DFT results

Calculations on Zr4Mn2Ir4NiPtAl4 (space group I-42m) with MACE-MPA-0 (machine-learned potential) yield an E_form of -0.71 eV per atom.
With GAM, we obtain for alpha-SnSe (space group Pnma) (applied [100]–[010] shear of +2.4%) a hole eff. mass (directional harmonic avg.) of 0.313 m0 and a median energy of optical excitations of 2.808 eV. As measured, unstrained SnSe (orthorhombic, Pnma) has a hole mass of 0.15 m_e (density-of-states).
Calculations on RbCuCoTe2 (space group I-4m2) (using the RbCuMnTe2 cell parameters) with MS-PBEl yield a net magnetic moment μ of 0.56 μ_B/atom.
Calculations on Pd8Mn (space group I4/mmm) (spins ferromagnetic) with OFR2 yield an electronic DOS in a window of about ±0.4 eV centered on the Fermi energy of 1.222 states/eV per atom, a near-EF spin polarization of 9.65 % and a largest on-site spin moment of 3.960 μB.
With BLYP, we obtain for LaO3 (space group Cmcm) an electronic DOS in a window of about ±0.2 eV centered on the Fermi energy of 0.223 states/eV per atom.
With PBEsol, we obtain for In2YAl2N5 (space group I-4m2) a hole eff. mass (directional harmonic avg.) of 0.749 m0.
With PBEsol, we obtain for CsRbNiH4 (space group I-4m2) a V/N of 20.8 Å3/atom.
With r2SCAN, we obtain for WTa (space group Cmm2) a D_calc of 17.95 g/cc, a mean nearest-neighbor separation of 2.758 Å, an a-axis length of 3.221 Å, a b-axis lattice constant of 4.618 Å, a cell length c of 18.15 Å and an average distance from the Ta site to its 8 nearest neighbors of 2.810 Å.
With GAM, we obtain for ZnCdSn4O6 (space group Pm) an effective mass of electrons of 0.86 m0.
Calculations on Ag2Se (space group Pn-3m) with r2SCAN yield a calculated min. direct gap of 1.706 eV. In the lab, Ag2Se (P212121) shows a band gap of 0.2 eV (polycrystal).
Calculations on MnNbZn4 (space group F-43m) with TASK yield an electronic DOS in a window of about ±0.2 eV centered on the Fermi energy of 0.245 states/eV per atom, a near-EF spin polarization of 37.95 % and a largest on-site spin moment of 3.941 μB.
With optB86b-vdW, we obtain for BaMn2Si2 (space group I4/mmm) (remark: doubtful: it includes the strain energy of another functional's geometry) an E_form of -0.25 eV per atom.
Calculations on CaAl2S4 (space group I422) (+1.6% uniaxial strain along [100], other dimensions held) with LDA (remark: doubtful) yield a hole eff. mass (directional harmonic avg.) of 1.113 m0.
Calculations on Ca2MgSe3 (space group Immm) with PBEsol (remark: doubtful) yield an effective mass of electrons of 0.39 m0.
With rev-vdW-DF2, we obtain for Cu2CdSiSe2Te2 (space group Fmm2) ((100) in-plane biaxial strain of -2.25%) a calculated min. direct gap of 0.244 eV.
Calculations on BaCu3O4 (space group Cmmm) (uniaxial [100] strain of -2.25%) with OFR2 (remark: doubtful) yield a net magnetic moment μ of 0.00 μ_B/atom.
With AM05, we obtain for TlMnF3 (space group Pm-3m) a largest on-site spin moment of 4.512 μB. Experiment gives TlMnF3 (Pm-3m) an ordered moment of 4.9 μB (cubic perovskite, for Mn, 4.2 K, neutron diffraction).
Calculations on CsKZn2As2 (space group P-3m1) with PBEsol+D3 yield a V/N of 27.4 Å3/atom.
With GFN1-xTB (tight binding), we obtain for Si5CSn4 (space group R3m) ((11-20) in-plane biaxial strain of -0.5%) a ΔE vs. the undeformed cell of 0.156 meV atom⁻¹ and an average in-plane stress (σxx + σyy)/2 (tensile > 0) of -0.342 GPa.
With r²SCAN+rVV10, we obtain for NbMoTe4 (space group P-3m1) (+2% (0001) biaxial strain, out-of-plane dimension fixed) a mean nearest-neighbor separation of 2.780 Å, a minimum distance from Te to its nearest neighbors of 2.755 Å and a first-shell Te bond distance (max.) of 2.805 Å.
Calculations on SnReSe4 (space group P2/m) with r²SCAN+rVV10 yield an a-axis length of 5.684 Å, a b-axis lattice constant of 3.701 Å, a cell length c of 6.743 Å, a D_calc of 7.270 g/cc, a mean nearest-neighbor separation of 2.562 Å and a β (conventional cell) of 91.36 °.
Calculations on Fe3C (space group R-3c) (up-up-down spin configuration) with AM05 yield a net magnetic moment μ of 0.33 μ_B/atom. Measurements on Fe3C (cementite, Pnma) find a saturation moment per atom of 1.2 μB (291 K, average per Fe atom at 18 C).
With PBEsol, we obtain for SrZrSO6 (space group P312) (remark: doubtful) a hole eff. mass (directional harmonic avg.) of 3.402 m0.
Calculations on Ru6Cu2IrCo6 (space group Cm) (uniaxial [001] strain of +0.8%) with PET-OMat-S (machine-learned potential) (remark: not the ground state) yield a V/N of 12.6 Å3/atom.
With r2SCAN, we obtain for Hf2Ag2ZnF14 (space group C2/m) (external pressure of 2.5 GPa) (remark: doubtful) a hole eff. mass (directional harmonic avg.) of 2.112 m0.
Calculations on D019 Fe3Ga (space group P6_3/mmc) ((0001) in-plane biaxial strain of +1.5%) with r2SCAN yield a net magnetic moment μ of 1.81 μ_B/atom.
Calculations on C9H5N (space group P-1) (external pressure of 1.5 GPa) with r²SCAN+rVV10 yield a V/N of 9.7 Å3/atom. When C9H5N (P-1) at ambient pressure is measured, the volume is 11.57 Å³/atom (173 K, diffraction).
Calculations on Hf3Ta3Si4 (space group Amm2) (uniaxial [100] strain of -1%) with PET-OMAD-S (machine-learned potential) yield a V/N of 16.3 Å3/atom.
With OFR2, we obtain for Lu2Br5 (space group P2_1/m) (uniaxial [010] strain of +3%) (remark: doubtful: the average over energy may be far from the value at the Fermi level itself, and can even change the other way) an electronic DOS in a window of about ±0.4 eV centered on the Fermi energy of 0.372 states/eV per atom.
With rMS-RPBEl, we obtain for HfTiRh6 (space group P4/mmm) an electronic DOS in a window of about ±0.2 eV centered on the Fermi energy of 0.845 states/eV per atom.
With GFN1-xTB (tight binding), we obtain for SnSi4CGe4 (space group I-4m2) (applied [110]–[001] shear of +2.25%) an electronic DOS in a window of about ±0.2 eV centered on the Fermi energy of 0.049 states/eV per atom, a ΔE vs. the undeformed cell of 1.298 meV atom⁻¹ and a σ_shear of 0.862 GPa.
With r2SCAN, we obtain for Pd2Ga (space group I4/mcm) an E_form of -0.52 eV per atom. In experiments on Pd2Ga (Pnma), the formation enthalpy is -193.2 kJ/mol (powder, direct synthesis calorimetry).